{"formula": "Ca4Po3S", "sg": "Pm-3m", "xc": "DFT-PBEsol", "volume per atom [Å^3/atom]": 31.0}
{"formula": "In2ZnSc", "sg": "P4/mmm, no. 123", "xc": "rMS-RPBEl", "volume per atom [Å^3/atom]": 20.7}
{"formula": "Ni3Rh2", "sg": "I4/mmm, no. 139", "xc": "DFT-r2SCAN", "volume per atom [Å^3/atom]": 12.1}
{"formula": "Cs3ClI2", "sg": "P-3m1, no. 164", "xc": "AM05", "volume per atom [Å^3/atom]": 53.7}
{"formula": "TbGeBi", "sg": "Cmcm", "xc": "SevenNet-l3i5 (machine-learned potential)", "volume per atom [Å^3/atom]": 26.3}
{"formula": "TlSbF4", "sg": "C2", "case": "-1% biaxial strain in the (001) plane", "experimental value": "unstrained TlSbF4 (P21/c): volume 18.04 Å³/atom (diffraction)", "xc": "DFT-HSE06", "volume per atom [Å^3/atom]": 21.6}
{"formula": "Al4Ni3Fe", "sg": "P4/mmm, no. 123", "case": "-2.4% equibiaxial strain in (100)", "xc": "SCAN+rVV10", "volume per atom [Å^3/atom]": 11.3}
{"formula": "α-ZnP2", "sg": "P43212, no. 96", "case": "+2% equibiaxial strain in (001)", "experimental value": "unstrained ZnP2 (P41212): volume 19.99 Å³/atom (diffraction)", "xc": "PET-OMat-S (machine-learned potential)", "volume per atom [Å^3/atom]": 20.7}
{"formula": "K2Te", "sg": "Fm-3m, no. 225", "case": "uniaxial strain ε = +1.5% along [001]", "experimental value": "unstrained K2Te (Fm-3m): volume 45.15 Å³/atom (diffraction)", "xc": "SCAN", "volume per atom [Å^3/atom]": 44.9}
{"formula": "Cu3SbS4", "sg": "P-43m, no. 215", "experimental value": "Cu3SbS4 (I-42m): volume 19.49 Å³/atom (diffraction)", "xc": "DFT-r2SCAN", "volume per atom [Å^3/atom]": 19.4}
{"formula": "Pd3Sr2", "sg": "Immm, no. 71", "xc": "DFT-HSE06", "volume per atom [Å^3/atom]": 23.7}
{"formula": "BiVY2O8", "sg": "I-4m2, no. 119", "xc": "DFT-PBEsol", "volume per atom [Å^3/atom]": 14.3}
{"formula": "Zn2PdNiAs2", "sg": "P-4m2, no. 115", "xc": "DFT-PBEsol", "volume per atom [Å^3/atom]": 15.8}
{"formula": "AgLiPd2Nb2", "sg": "Amm2, no. 38", "xc": "DFT-r2SCAN", "volume per atom [Å^3/atom]": 16.0}
{"formula": "InO", "sg": "I4/mmm, no. 139", "xc": "PET-OMat-S (machine-learned potential)", "volume per atom [Å^3/atom]": 19.0}
{"formula": "Ta2Hf2CN", "sg": "Cmmm, no. 65", "xc": "DFT-HSE06", "volume per atom [Å^3/atom]": 14.7}
{"formula": "L21 Fe2MnSi", "case": "+1.6% equibiaxial strain in (110)", "experimental value": "unstrained Fe2MnSi (Fm-3m): volume 10.92 Å³/atom (diffraction)", "xc": "PET-OMat-S (machine-learned potential)", "volume per atom [Å^3/atom]": 11.1}
{"formula": "GaSrN", "sg": "P4/nmm, no. 129", "xc": "DFT-HSE06", "volume per atom [Å^3/atom]": 18.7}
{"formula": "Zn2KRbAs2", "sg": "P-3m1, no. 164", "xc": "DFT-PBEsol", "volume per atom [Å^3/atom]": 26.6}
{"formula": "Mo2V2SSe7", "sg": "P3m1, no. 156", "xc": "r²SCAN+rVV10", "volume per atom [Å^3/atom]": 20.2}
{"formula": "CuYSTe", "sg": "R-3m, no. 166", "xc": "HSE12", "volume per atom [Å^3/atom]": 23.8}
{"formula": "AgTi3", "sg": "Pm-3n, no. 223", "case": "-3% equibiaxial strain in (001)", "experimental value": "unstrained AgTi3 (P4/mmm): volume 17.31 Å³/atom (diffraction)", "xc": "r²SCAN+SOC", "volume per atom [Å^3/atom]": 16.1}
{"formula": "InNi2Nb", "sg": "P4/mmm, no. 123", "xc": "DFT-r2SCAN", "volume per atom [Å^3/atom]": 15.1}
{"formula": "CaRu2Sb2", "sg": "I4/mmm", "xc": "DFT-PBEsol", "volume per atom [Å^3/atom]": 21.3}
{"formula": "PtTa5", "sg": "Cmmm, no. 65", "xc": "DFT-HSE06", "volume per atom [Å^3/atom]": 17.4}
{"formula": "AlB2", "sg": "P6/mmm", "xc": "DFT-r2SCAN", "volume per atom [Å^3/atom]": 8.5}
{"formula": "GaAlAu2S4", "sg": "I-4, no. 82", "xc": "DFT-HSE06", "volume per atom [Å^3/atom]": 21.0}
{"formula": "In2Ag2SeS3", "sg": "C2, no. 5", "case": "+1% equibiaxial strain in (001)", "xc": "HSE12", "volume per atom [Å^3/atom]": 25.7}
{"formula": "Ag2SrBaTe2F2", "sg": "P4mm, no. 99", "xc": "DFT-r2SCAN", "volume per atom [Å^3/atom]": 23.9}
{"formula": "NbRhO4", "sg": "Cmmm, no. 65", "xc": "MS-PBEl", "volume per atom [Å^3/atom]": 11.3}
{"formula": "Al2In3PSb4", "sg": "R3m, no. 160", "xc": "DFT-PBEsol", "volume per atom [Å^3/atom]": 30.4}
{"formula": "Zn4SSe2Te", "sg": "R3m", "xc": "DFT-HSE06", "volume per atom [Å^3/atom]": 23.7}